First-principles data

At the r2SCAN meta-GGA level, IrSb2 [P2_1/c] shows a largest principal value of the r2SCAN BTE lattice thermal conductivity tensor at 300 K of 20.06 W/m·K.
At the r2SCAN meta-GGA level, La2Te [I4/mmm] shows a net spin moment of 0.00 μ_B/atom.
According to r2SCAN meta-GGA, Mg2Pt2Ga [Immm] has a net spin moment of 0.00 μ_B/atom.
According to r2SCAN+rVV10, two-layer pseudowollastonite (CaSiO3) [C2/c] has a K0 of 93 GPa. Experiment gives it a bulk modulus of 76 GPa (single crystal, single-crystal XRD in diamond anvil cell to 13.6 GPa).
According to r2SCAN meta-GGA, the (211) facet of PtPb2 [I4/mcm] has a work function Φ of 4.00 eV.
At the HSE06 hybrid DFT level, Bi2AlSe2BrCl4 [P-1] shows a calculated smallest valence-to-conduction band separation at the same k-point of 2.33 eV.
According to Boltzmann equation in PET-MAD, on a structure that the potential relaxed and DFT didn't, alpha-zinc phosphate [C2/c] (temperature: 300) has a Tr(κL)/3 at 300 K (BTE, ML interatomic potential) of 2.01 W/m·K, a κL along the highest-κL direction (BTE, MLIP, 300 K) of 2.28 W/m·K, a LTC in the most thermally resistive direction at 300 K from the phonon Boltzmann equation with MLIP force constants of 1.56 W/m·K, a ratio of maximum to minimum directional lattice thermal conductivity at 300 K from the Boltzmann transport equation with a machine learning interatomic potential of 1.46, an isotopically pure mean κL at 300 K (MLIP, BTE) of 2.02 W/m·K and a mean relative phonon linewidth at 300 K (BTE, machine-learning potential) of 3.41 %.
According to linear response in r2SCAN, ScZrRu2 [Fm-3m] has a λ of 0.14.
According to a thermal average over PBEsol's bands (fitted to HSE06's), Cd4OS3 [P-43m] has an electron conductivity effective mass (HSE06) of 0.171 m_0.
According to r2SCAN meta-GGA, Ba6Ti7Ta9O42 [P3] has a rigidity modulus of 84 GPa and a Young's modulus of elasticity of 213 GPa.
At the r2SCAN meta-GGA level, LiPN2 [I-42d] shows a K0 of 145 GPa.
At the r2SCAN meta-GGA level, Ba2GeSe [Cmcm] shows a heat of formation of -1.52 eV/atom.
At the DFT (PBEsol) level, Hf5Si3 [P63/mcm] shows a heat of formation of -0.81 eV/atom. As measured, it has a formation enthalpy of -559 kJ/mol, or -0.724 eV/atom (298 K).
At the r2SCAN meta-GGA level, Sc5SeS4 [R-3m] shows a 300 K resistivity of 8-nm-wide square nanowires from r2SCAN, corrected for spin-orbit interaction where applicable of 54.1 uOhm cm, an electron transport relaxation time τtr at 300 K (Drude model, r2SCAN, incl. any SOC correction) of 4.1 fs, a phonon-limited resistivity at 77 K from the Ziman formula (r2SCAN, including any spin-orbit correction) of 7.84 uOhm cm, a r²SCAN intraband plasma frequency with spin-orbit coupling correction, if any of 4.94 eV, a (1/ρ)(dρ/dT) of the phonon-limited resistivity at 300 K in r2SCAN with any SOC correction of 0.361 % per K and a ρ_max/ρ_min over crystal directions of 1.54.
According to r2SCAN+rVV10, La6WO12 [R-3] has a mass density of 6.66 g/cc, a ΔE vs. competing phases of -9 meV per atom and a cohesive energy of 7.11 eV/atom.
At the DFT (PBEsol) level, Ti4NbC4 [C2/m] shows a resistivity of a square wire of width 8 nm at 300 K of 34.6 uOhm cm.
At the r2SCAN+rVV10 with the gap of HSE06, with independent particles level, Mg3In2S6 [R3] shows a highest principal refractive index n_max (1550 nm) of 2.16.
According to r2SCAN meta-GGA, La5GaSn2 [I4/mcm] has a hyperbolic bandwidth of 0.00 eV, a C*ab of 0.0, a CIELAB L* of 76.3, an a* (CIE 1976 L*a*b*) of 0.00, a b* of 0.0 and a minimum plasma energy over polarizations of 1.38 eV.
According to r2SCAN, harmonic, cubic antiperovskite La3AlN (at: R) has a r2SCAN frequency of the lowest optical mode at Γ (negative values denote imaginary frequencies) of 76 cm-1, a r2SCAN maximum zone-center phonon frequency without the nonanalytic correction of 300 cm-1, a lowest wavenumber of the cell-doubling phonons calculated with r2SCAN (negative if imaginary) of 29 cm-1, a softest unstable phonon frequency calculated with the r2SCAN functional (negative, or 0 if there is none) of 0 cm-1, a maximum phonon energy ħω_max (r²SCAN) of 373 cm-1 and a centre of gravity of the r²SCAN vibrational density of states of 149 cm-1.
At the r2SCAN meta-GGA level, Sr2Fe(CN)2 [Ibam] shows a volume of 14.3 Å^3/atom.
According to r2SCAN meta-GGA, BaSrZrNbO6 [F-43m] has a heat of formation of -3.31 eV/atom.
According to r2SCAN meta-GGA, WC-type molybdenum monocarbide has a heat of formation of -0.16 eV/atom. As measured, MoC (P-6m2) has a formation enthalpy of -8.4 kJ/mol (simple hexagonal, 298 K).
At the r2SCAN meta-GGA level, Ti4Co7Si6 [Im-3m] shows a heat of formation of -0.66 eV/atom.
According to HSE06 hybrid DFT, CrVO4-type indium phosphate [Cmcm] has a calculated Eg of 4.46 eV. Measurements on InPO4 (Cmcm) find a band gap of 4.5 eV (orthorhombic).